In experiments on CdTe (P63mc), the band gap is 1.47 eV (film, UV-Vis absorption). With r²SCAN+SOC, we obtain for hexagonal cadmium telluride a calculated energy gap of 0.93 eV.
With DFT (LDA), we obtain for antiperovskite Co3PdN a calculated energy gap of 0.00 eV.
With DFT (LDA), we obtain for VPt2 (space group I4/mmm) a calculated energy gap of 0.00 eV.
With HSEsol, we obtain for TaV2Ru (space group F-43m) a calculated energy gap of 0.00 eV.
In experiments on In2S3 (β, I41/amd), the band gap is 2.1 eV (indirect). With DFT-HSE06, we obtain for In2S3 (space group C2/m) a calculated energy gap of 1.86 eV.
With DFT-r2SCAN, we obtain for In2AlAsSb2 (space group I-4m2) (+4.5% biaxial strain in the (001) plane) (remark: doubtful: the gap is so narrow that the bands may be crossed or inverted) a calculated energy gap of 0.07 eV.
Calculations on YNi2GeAs (space group Fmm2) with DFT-HSE06 yield a calculated energy gap of 0.00 eV.
Calculations on BiGaWO6 (space group P312) with DFT-HSE06 yield a calculated energy gap of 2.64 eV.
Calculations on AlSbO4 (aluminum antimonate) (space group Cmcm) with SCAN0 yield a calculated energy gap of 4.31 eV.
In experiments on unstrained Mn2CoGa (F-43m), the band gap is 0 eV (metallic, no gap). Calculations on Mn2CoGa (space group F-43m) (+2.4% biaxial strain parallel to (111), zero out-of-plane strain) with DFT-PBEsol (remark: doubtful) yield a calculated energy gap of 0.00 eV.
With DFT-HSE06, we obtain for MgPt6Si (space group P4/mmm) a calculated energy gap of 0.00 eV.
Calculations on Ni4Zn3Al (space group I4/mmm) with DFT-HSE06 yield a calculated energy gap of 0.00 eV.
Calculations on ordered KTlSe0.5S1.5 (space group Fmm2) with DFT-PBEsol yield a calculated energy gap of 1.30 eV.
Calculations on CaLaCoCu (space group C2) with r²SCAN+rVV10 yield a calculated energy gap of 0.00 eV.
With DFT-HSE06, we obtain for ordered Mg0.25Cd0.25Zn0.5S (space group P-42m) a calculated energy gap of 3.15 eV.
With DFT (LDA), we obtain for Nb3W2V (space group P4/mmm) a calculated energy gap of 0.00 eV.
With DFT (LDA), we obtain for IrPt4 (space group I4/m) (uniaxial strain ∥ [110]: +2%) a calculated energy gap of 0.00 eV.
With HSE06+D3(BJ), we obtain for Sc2AsPS8 (space group P1) a calculated energy gap of 2.33 eV.
Calculations on NbSi (space group Pm-3m) with WC yield a calculated energy gap of 0.00 eV.
Calculations on MoPt4 (space group I4/m) ((001) biaxial strain, ε = +1%) with DFT-r2SCAN yield a calculated energy gap of 0.00 eV.
With r²SCAN+rVV10, we obtain for Nb4Ni (space group Fmmm) a calculated energy gap of 0.00 eV.
Calculations on ordered Ba0.5Ca0.5MgIn (space group P-3m1) with DFT-HSE06 yield a calculated energy gap of 0.00 eV.
With DFT-HSE06, we obtain for ordered AgInSe1.5S0.5 (space group C2) a calculated energy gap of 1.12 eV.
Calculations on ordered Na2S0.5Se0.5 (space group P4/mmm) with DFT (LDA) yield a calculated energy gap of 2.20 eV.
Calculations on Sc3BiSeTe5 (space group Cm) ((100) biaxial strain, ε = -1%) with DFT-HSE06 yield a calculated energy gap of 1.25 eV.
Calculations on BaMgAl3 (space group I-4m2) (constrained to the BaMgGa3 lattice) with DFT-HSE06 yield a calculated energy gap of 0.00 eV.
With HSE12s, we obtain for LiSbS (space group P21/m) a calculated energy gap of 0.00 eV.
With HSEsol, we obtain for TiNbRu3Ga (space group Amm2) (+1.5% uniaxial strain along [001]) a calculated energy gap of 0.00 eV.
With LAK, we obtain for KGaH2 (space group Cmcm) a calculated energy gap of 1.56 eV.
Calculations on Sr2PtAl (space group R3m) (under uniaxial strain of +2% in the [11-20] direction, other dimensions fixed) with HISS yield a calculated energy gap of 0.00 eV.
With HISS, we obtain for PdNi2Al (space group P4/mmm) (-1.5% uniaxial strain along [001], other dimensions held) (remark: doubtful: it relaxed to a cell whose proportions differ from the given one's by over 8%) a calculated energy gap of 0.00 eV.
With HSE06+D3(BJ), we obtain for Te5Se3O18 (space group R3) a calculated energy gap of 3.53 eV.